* monoclinic AlGaPd2 [P21]: r2SCAN meta-GGA mean atomic volume 14.5 A^3/atom
* tetragonal BeCaO2 [I-42d]: r²SCAN+rVV10 mean atomic volume 10.0 A^3/atom
* monoclinic NNaO2 [P21/c]: r2SCAN meta-GGA mean atomic volume 12.9 A^3/atom [experimental value: NNaO2 (Imm2): volume 13.00 Å³/atom (30 K, diffraction)]
* B2 TiOs [Pm-3m]: DFT (PBE) mean atomic volume 14.8 A^3/atom [experimental value: volume 14.47 Å³/atom (diffraction)]
* hexagonal AlPtTi [P63/mmc]: r2SCAN meta-GGA mean atomic volume 15.3 A^3/atom
* tetragonal Hg5In5Sb6Te4 [P-4m2]: DFT (PBE) mean atomic volume 36.6 A^3/atom
* antiperovskite CSnTb3: r2SCAN meta-GGA mean atomic volume 23.6 A^3/atom
* CaBeSi [I41md]: r2SCAN meta-GGA mean atomic volume 18.7 A^3/atom